Calculated properties

Q: What does r²SCAN give for WGe2 in I4/mmm (-1.2% biaxial strain in the (110) plane)?
A: The volume is 14.8 Å^3/atom.

Q: What does HSE06 give for double perovskite Sr2AlTaO6 in Fm-3m (+2% uniaxial strain along [110], other dimensions held)?
A: The calculated bandgap is 4.70 eV.

Q: What does WC give for MnFe<sub>5</sub>Al<sub>4</sub> in P4/mmm?
A: The calculated bandgap is 0.00 eV.

Task: estimate the r²SCAN result for Ti<sub>3</sub>Ni<sub>3</sub>PtP<sub>4</sub> in Cm.
Answer: formation energy -0.86 eV atom⁻¹

Q: What does r²SCAN give for CrVMoN<sub>3</sub> in P3m1 (lattice parameters set to CrVZrN<sub>3</sub> values)?
A: The electronic density of states near the Fermi level (within about 0.2 eV) is 0.702 states/eV per atom, the spin polarization near the Fermi level is 4.99 % and the largest atomic spin magnetic moment is 2.403 μB.

Q: What does HSE06 give for CoGe<sub>2</sub> in P4<sub>2</sub>/mnm (biaxially strained by +3% in the (001) plane, cell otherwise fixed)?
A: The electronic density of states near the Fermi level (within about 0.2 eV) is 0.310 states/eV per atom, the E(ε) − E(0) is 25.25 meV per atom and the average in-plane stress (σ<sub>xx</sub> + σ<sub>yy</sub>)/2 (tensile > 0) is 7.758 GPa.

When AgAlS2 (P3m1) is measured, the volume is 18.14 Å³/atom (diffraction).
Task: estimate the LDA result for AgAlS<sub>2</sub> in P3m1.
Answer: volume 17.5 Å^3/atom

Q: What does PET-OMat-S (machine-learned potential) give for CdGaPSe in R3m?
A: The B<sub>0</sub> is 56 GPa.